FeAuF6 in #148, +1.6% biaxial strain in the (10-10) plane, other dimensions held / r²SCAN / largest atomic spin magnetic moment 3.983 Bohr magnetons / E_strained − E_unstrained 1.621 meV per atom / half-trace of the in-plane stress tensor (compression negative) 1.160 GPa
CoCu in #221 / PBEsol / largest atomic spin magnetic moment 1.407 Bohr magnetons
Zn5NiO6 in #12, +4.5% shear strain between [100] and [010] / r2SCAN+rVV10 / largest atomic spin magnetic moment 1.656 Bohr magnetons / E_strained − E_unstrained 4.974 meV per atom / shearing stress (τ) 3.719 GPa
MgVO3 in #63 / PBEsol+U / largest atomic spin magnetic moment 1.038 Bohr magnetons
corundum-type Cr2O3 / r2SCAN+SOC (remark: not the ground state) / largest atomic spin magnetic moment 2.932 Bohr magnetons / largest magnitude of the atomic orbital moment μL 0.022 Bohr magnetons [expt.: ordered moment 2.76 μB (for Cr, extrapolated to 0 K)]
RbFeF6 in R-3m / vdW-DF2 / largest atomic spin magnetic moment 2.406 Bohr magnetons
RhO2F6 in #2 / PBEsol+SOC / largest atomic spin magnetic moment 1.309 Bohr magnetons / largest magnitude of the atomic orbital moment μL 0.048 Bohr magnetons
NaFe2IO6 in #146 / vdW-DF2 / largest atomic spin magnetic moment 3.656 Bohr magnetons
Ba2ErPO6 in #225, +1.6% uniaxial strain along [110] / OFR2 / largest atomic spin magnetic moment 2.860 Bohr magnetons / E_strained − E_unstrained -64.64 meV per atom / axial stress under uniaxial loading (tensile positive) 3.743 GPa
Rb4RuO4 in #12 / r2SCAN+rVV10 / largest atomic spin magnetic moment 1.123 Bohr magnetons
K2MnCl5Br in #107 / SCAN+rVV10 / largest atomic spin magnetic moment 2.969 Bohr magnetons
VMoF6 in R-3, +2.25% uniaxial strain along [11-20] / AM05 / largest atomic spin magnetic moment 2.471 Bohr magnetons
LiMnCl6 in #12 / HISS / largest atomic spin magnetic moment 3.403 Bohr magnetons
Hg2CuTi-type Ti2CoSi, on the lattice of Ti2CoGa / HSE06 (remark: doubtful) / largest atomic spin magnetic moment 1.751 Bohr magnetons
chalcopyrite AgFeSe2 / BEEF-vdW / largest atomic spin magnetic moment 3.205 Bohr magnetons
H4FeO2Br2 in #12 / AM05+U+SOC / largest atomic spin magnetic moment 3.753 Bohr magnetons / largest magnitude of the atomic orbital moment μL 0.099 Bohr magnetons
Ag2AuCoO4 in #6 / HSE06 / largest atomic spin magnetic moment 1.797 Bohr magnetons
HfV2S2Se3Te in #8 / HISS / largest atomic spin magnetic moment 1.740 Bohr magnetons
CaFeOTe in #11 / r2SCAN+rVV10 (remark: doubtful: differences from other cells or methods may come from unequal k-meshes, smearings or other settings) / largest atomic spin magnetic moment 3.195 Bohr magnetons
Ba2IrZnO6 in Fm-3m, +1% biaxial strain in the (001) plane / HSE06 (remark: not the ground state) / largest atomic spin magnetic moment 1.404 Bohr magnetons / E_strained − E_unstrained 1.326 meV per atom / half-trace of the in-plane stress tensor (compression negative) 1.573 GPa
SrCoS2O8 in #12, on the lattice of BaCoS2O8 / r2SCAN+rVV10 / largest atomic spin magnetic moment 2.647 Bohr magnetons
H4NiO2Br2 in C2/m / AM05+U+SOC / largest atomic spin magnetic moment 1.663 Bohr magnetons / largest magnitude of the atomic orbital moment μL 0.177 Bohr magnetons
Sr2MnWO6 in I4/m / r²SCAN (remark: not the ground state) / largest atomic spin magnetic moment 4.299 Bohr magnetons [expt.: Sr2MnWO6 (P21/c): ordered moment 4.54 μB (for Mn, 2.4 K, neutron powder diffraction)]
NiSiO3 in R-3, -1.5% uniaxial strain along [0001] / r²SCAN / largest atomic spin magnetic moment 1.678 Bohr magnetons / E_strained − E_unstrained 2.104 meV per atom / axial stress under uniaxial loading (tensile positive) -5.160 GPa
LiRuF6 in #149 / r²SCAN / largest atomic spin magnetic moment 1.832 Bohr magnetons
CrCdAlF6 in P312, on the lattice of CrCdInF6 / r2SCAN+rVV10 / largest atomic spin magnetic moment 2.566 Bohr magnetons
CaReBr5Cl in #1 / r2SCANh (remark: not the ground state) / largest atomic spin magnetic moment 2.129 Bohr magnetons
ScSbCo2O6 in #146 / optB86b-vdW (remark: not the ground state) / largest atomic spin magnetic moment 2.562 Bohr magnetons
Sr2MnO2Cl2 in I4/mmm / r2SCAN+rVV10 / largest atomic spin magnetic moment 4.208 Bohr magnetons
LiFeSn2O6 in #146 / WC (remark: not the ground state) / largest atomic spin magnetic moment 3.784 Bohr magnetons
NiWO4 in #2 / AM05 (remark: not the ground state) / largest atomic spin magnetic moment 1.508 Bohr magnetons [expt.: NiWO4 (P2/c): ordered moment 2.25 μB (for Ni, by neutron diffraction, on a single crystal)]
V3O4 in I4/mmm, on the lattice of Ti3O4 / HSE06 (remark: doubtful) / largest atomic spin magnetic moment 2.087 Bohr magnetons